Formula, Space group, Functional, Result, measured
Ge2 Sb2 Se5, #164, hybrid DFT (HSE06), theoretical minimum direct band gap 0.36 eV, -
GeS2, I-42d, hybrid DFT (HSE06), theoretical minimum direct band gap 3.85 eV, -
BeZnSi2P4, I-4, hybrid DFT (HSE06), theoretical minimum direct band gap 1.97 eV; mass density 2.97 g cm⁻³; energy above the lowest-energy combination of other phases 14 meV/atom, -
ordered Cd0.5Zn0.5Se0.5S0.5, #160, HSE06+D3, theoretical minimum direct band gap 1.71 eV; theoretical Eg^SOC 1.57 eV; mass density 5.16 g cm⁻³; energy above the lowest-energy combination of other phases 79 meV/atom, "Cd0.5Zn0.5Se0.5S0.5 (wurtzite, P63mc): band gap 2.45 eV (film, 300 K, optical transmission), band gap 2.43 eV (film, 300 K, optical transmission)"
tantalum borate, #141, hybrid DFT (HSE06), theoretical minimum direct band gap 5.30 eV; theoretical Eg^SOC 5.26 eV; mass density 8.04 g cm⁻³; energy above the lowest-energy combination of other phases -56 meV/atom, density 7.86 g/cm³ (behierite)
Cd1 Cu2 Se3 Si1 Te1, #8, hybrid DFT (HSE06), theoretical minimum direct band gap 1.38 eV, -
yttrium oxyorthogermanate, #15, hybrid DFT (HSE06), theoretical minimum direct band gap 5.89 eV, -
thallium indium selenide TlIn5Se7, #11, hybrid DFT (HSE06), theoretical minimum direct band gap 0.77 eV, -
Mg5SeS4, R-3m, hybrid DFT (HSE06), theoretical minimum direct band gap 3.94 eV, -
rubidium scandium sulfide RbScS2, #194, DFT (r2SCAN), theoretical minimum direct band gap 2.91 eV, -
ordered Sr0.5Ca0.5TiGeO5, #4, hybrid DFT (HSE06), theoretical minimum direct band gap 4.65 eV, -
Fe5 O16 P4, #2, r2SCAN+U, theoretical minimum direct band gap 2.10 eV, -